First-principles data

Calculations on the (001) surface of GeSiO4 (P21) (21.4 Å film) with LDA yield a computed band gap of 2.41 eV. Calculations on a sheet of AlN with HSE06 yield a computed band gap of 3.97 eV. Calculations on cubic ordered Al0.25Ga0.75P (P-43m, no. 215) with revPBE yield a computed band gap of 1.68 eV. With LDA, we obtain for orthorhombic Ti2PbBaO6 (Imm2, no. 44) a computed band gap of 1.95 eV. With PBE, we obtain for Ga3Al2Sb5 (R3m) a computed band gap of 0.33 eV. In experiments on Al0.4Ga0.6Sb (alloy, F-43m), the band gap is 1.16 eV (300 K, cast ingot, p-type 8.6e17 to 2.8e18 cm-3, optical). With PBEsol, we obtain for the (100) surface of CaMnSi (P4/nmm) (3.9 Å film) a computed band gap of 0.00 eV. With PBE, we obtain for an orthorhombic NiCoFe2B2(110) slab (Fmm2, no. 42) (t_film = 5.3 Å) a computed band gap of 0.00 eV. With HSE06, we obtain for monoclinic PbCaI4 (P2/m, no. 10) a computed band gap of 3.60 eV. With LDA, we obtain for a rhombohedral CSi7(11-20) slab (R3m, no. 160) (t_film = 5.5 Å) a computed band gap of 0.00 eV. Calculations on the (11-20) surface of CSi3 (P3m1) (5.1 Å film) with optB88-vdW yield a computed band gap of 0.00 eV. Calculations on B1 MgTe with HSEsol yield a computed band gap of 1.07 eV. In experiments on MgTe (F-43m), the band gap is 3.5 eV (quoted in the Experimental column of Table 1). With HSE06@PBE, we obtain for the (110) face of sinoite (Si2N2O) (t_film = 9.4 Å) a computed band gap of 5.07 eV. With PBE+D3(BJ), we obtain for the (010) surface of BiSb3Se3Te3 (Cm) (4.2 Å film) a computed band gap of 1.52 eV. With PBE, we obtain for a hexagonal CoTe(11-20) slab (P63/mmc, no. 194) (t_film = 5.9 Å) a computed band gap of 0.00 eV. Calculations on a tetragonal BiBa4Sb(100) slab (I4mm, no. 107) (t_film = 10.7 Å) with PBE yield a computed band gap of 0.00 eV. Calculations on beta-GaSe (P63/mmc) with PBE+D3 yield a computed band gap of 0.85 eV. In experiments on it, the band gap is 2.0 eV. With PBE0@PBE, we obtain for a m-ZrO2(100) slab (t_film = 10.1 Å) a computed band gap of 6.13 eV. Measurements on bulk ZrO2 (P21/c) find a band gap of 5.5 eV. Calculations on a tetragonal GaCu2BSe4(100) slab (I-4, no. 82) (t_film = 10.8 Å) with HSE03 yield a computed band gap of 0.72 eV. With r2SCAN, we obtain for wurtzite CdS a computed band gap of 1.57 eV. In experiments on it, the band gap is 2.45 eV (298 K). Calculations on an orthorhombic ordered Mg0.5Zn0.5O(100) slab (Pmn21, no. 31) (t_film = 6.6 Å) with PBE yield a computed band gap of 2.22 eV. Measurements on Mg0.5Zn0.5O (alloy) find a band gap of 4.5 eV (film, metastable solid solution). Calculations on an orthorhombic PdRuGe2(010) slab (Pmn21, no. 31) (t_film = 11.6 Å) with HSE03 yield a computed band gap of 0.00 eV. Calculations on a monoclinic SnInAu(001) slab (C2/m, no. 12) (t_film = 17.4 Å) with r2SCAN yield a computed band gap of 0.00 eV. Calculations on the (110) surface of zinc-blende AlP (F-43m) (9.7 Å film) with LDA yield a computed band gap of 0.97 eV. When bulk AlP (F-43m) is measured, the band gap is 2.45 eV (300 K, indirect). With PW91, we obtain for the (10-10) surface of HfZr (R-3m) (6.3 Å film) a computed band gap of 0.00 eV.